DFT results

PET-OMat-S (machine-learned potential) gives Co3 Si8 W1 [Cmmm, no. 65] an atomic volume of 13.9 Å³/atom.
r2SCAN predicts that ordered Si$_{2.5}$Ge$_{0.5}$N$_{4}$ [Cc, no. 9] (-0.8% [100] uniaxial strain) has an atomic volume of 10.7 Å³/atom.
PBE predicts that O4 Si1 Ti1 [I$\bar{4}$, no. 82] ((110) biaxial strain, ε = +1%) has an atomic volume of 21.0 Å³/atom.
rigid-ion Morse (force field) predicts that Mg3Zn5O8 [Pm] has an atomic volume of 11.8 Å³/atom.
PBEsol gives Bi1 Co1 Ti1 [F$\bar{4}$3m, no. 216] an atomic volume of 17.5 Å³/atom.
PBE gives Pb4 Se5 Sn1 [I4/mmm, no. 139] an atomic volume of 29.5 Å³/atom.
PBEsol gives N7 Sc5 Y2 [C2/m, no. 12] an atomic volume of 12.1 Å³/atom.
r2SCAN predicts that B2 ZrRu has an atomic volume of 17.3 Å³/atom. As measured, it has a volume of 17.16 Å³/atom (diffraction).
MACE-MPA-0 (machine-learned potential) predicts that Sr2SnTiO6 [Fm-3m] has an atomic volume of 13.0 Å³/atom.
PBEsol predicts that Ag6 Se5 Te1 [P3m1, no. 156] (+1.5% [0001] uniaxial strain) has an atomic volume of 25.0 Å³/atom.
PBE+D3(BJ) predicts that AlB7N4P4 [Pmm2] has an atomic volume of 12.2 Å³/atom.
r²SCAN+rVV10 gives AlBNAs [R3m] (at 1 GPa) an atomic volume of 12.6 Å³/atom.